Simulation summary

Within r2SCAN meta-GGA, Cu₃Co₄Ni₅ intermetallic (Pmm2) is found to have a longest distance from Co to its first shell of neighbours of 2.551 Å.

NdIrSb (neodymium iridium antimonide) (I4₁md) (at 3 GPa) was studied in DFT (PBEsol), where its density equals 11.12 g/cm³, its mean distance to the nearest neighbour equals 2.719 Å, its shortest distance from Ir to its first shell of neighbours equals 2.557 Å, its longest distance from Ir to its first shell of neighbours equals 2.576 Å and its change in volume equals -2.694 %.

Within HSE06 hybrid DFT, RuAsS (P21) is found to have a mean electron effective mass of 1.80 electron masses.

Ga₄AlAs₅ (gallium aluminum arsenide) (I4̄) (biaxially strained by +1.5% in the (001) plane) was studied in SCAN, where its mean electron effective mass equals 0.05 electron masses.

Within DFT (PBEsol), Bi₄As₃Se (Pm) is found to have an elastic Debye temperature of 146.7 K.

Within PET-MAD-S 1.6 (machine-learned potential), Ti₃MoAl₂ intermetallic (P4/mmm) is found to have a volume of 16 Å³ per atom.

Within rVV10, C₄H₅BrN₂O (P1̄) (biaxially strained by -2% in the (001) plane) (remark: doubtful) is found to have a mean electron effective mass of 3.50 electron masses.

Within HSE06 hybrid DFT, Al5P2As2Sb (C2) is found to have a calculated band gap of 1.9 eV.

TaNbMn intermetallic (Imma) (opposite spins on successive (001) layers) was studied in r2SCAN meta-GGA, where its density of states within about 0.4 eV of the Fermi level equals 0.708 states/eV per atom and its largest spin moment on one atom equals 1.912 μB.

Within PET-MAD-S 1.6 (machine-learned potential), beta-Zr is found to have a volume of 23 Å³ per atom. Measurements on it find a volume of 23.72 Å³/atom (diffraction).

Fe3CoPdCu (P3m1) was studied in EAM (force field) (remark: without LO-TO splitting), where its highest zone-center phonon frequency equals 265 cm⁻¹.

Within HSE06 hybrid DFT, Ca₂CdPt₄Ge₃ (calcium cadmium platinum germanide) (P4̄m2) is found to have a bulk modulus of 89 GPa.

Within MVS, Sc₂FeAlC (scandium iron aluminum carbide) (P4/mmm) (at 12 GPa) is found to have a density of states within about 0.2 eV of the Fermi level of 0.452 states/eV per atom.

Zn₂GeVAs₄ (I4̄2m) was studied in MACE-MPA-0 (machine-learned potential) (remark: not the ground state), where its shear modulus (Hill average) equals 19.27 GPa, its Young's modulus (Hill average) equals 52.11 GPa, its elastic constant C11 equals 81.03 GPa, its elastic constant C12 equals 56.13 GPa, its elastic constant C13 equals 47.18 GPa and its elastic constant C33 equals 70.25 GPa.

Fe3Pt2Ni (C2/m) (at 6 GPa) was studied in HSE12s, where its density of states within about 0.2 eV of the Fermi level equals 0.354 states/eV per atom, its spin polarisation near the Fermi level equals -39.66 % and its largest spin moment on one atom equals 3.522 μB.

Ti₂MoCoIr₂Si₃ (Amm2) was studied in DFT (PBEsol), where its formation energy equals -0.8 eV per atom.

Within DFT-LDA, InTe2 (Pa-3) is found to have a density of states within about 0.4 eV of the Fermi level of 0.500 states/eV per atom.

Within HSE12, MnPd₈ intermetallic (I4/mmm) (biaxially strained by -0.5% in the (110) plane) is found to have a density of states within about 0.2 eV of the Fermi level of 0.372 states/eV per atom, a spin polarisation near the Fermi level of -57.36 % and a largest spin moment on one atom of 4.473 μB.

Within HSE06 hybrid DFT, RbNaPb₂Sb₂ (rubidium sodium lead antimonide) (P3m1) is found to have a formation energy of -0.3 eV per atom.

Within MGGAC, CrNi₂Al intermetallic (P4₂/mmc) is found to have a density of states within about 0.4 eV of the Fermi level of 0.511 states/eV per atom, a spin polarisation near the Fermi level of 11.02 % and a largest spin moment on one atom of 3.387 μB.

Within DFT (PBEsol), Hf₅Fe₄Ge (hafnium iron germanide) (P4/mmm) is found to have a volume of 16 Å³ per atom.

Within SevenNet-l3i5 (machine-learned potential), PbCd₂ZnSe₄ (lead cadmium zinc selenide) (Pm) is found to have a shear modulus (Hill average) of 7.68 GPa, a Young's modulus (Hill average) of 21.64 GPa, a Poisson's ratio (Hill average) of 0.408, a longitudinal speed of sound in a polycrystal of 2.990 km/s, a transverse speed of sound in a polycrystal of 1.177 km/s and an elastic Debye temperature of 127.2 K.

Within DFT (PBEsol), pyrochlore Bi₂Sn₂O₇ (uniaxial strain ∥ [110]: -1%) is found to have a calculated band gap of 2.6 eV. In experiments on unstrained Bi2Sn2O7 (phase not stated), the optical gap is 2.75 eV (Tauc plot, hydrothermal powder, UV-vis diffuse reflectance).

WMnAs (P4/nmm) was studied in DFT (PBEsol) (remark: not the ground state), where its density of states within about 0.2 eV of the Fermi level equals 0.772 states/eV per atom, its spin polarisation near the Fermi level equals -18.39 %, its elastic constant C11 equals 129.7 GPa, its elastic constant C12 equals 138.4 GPa, its elastic constant C13 equals 107.3 GPa and its elastic constant C33 equals 289.5 GPa.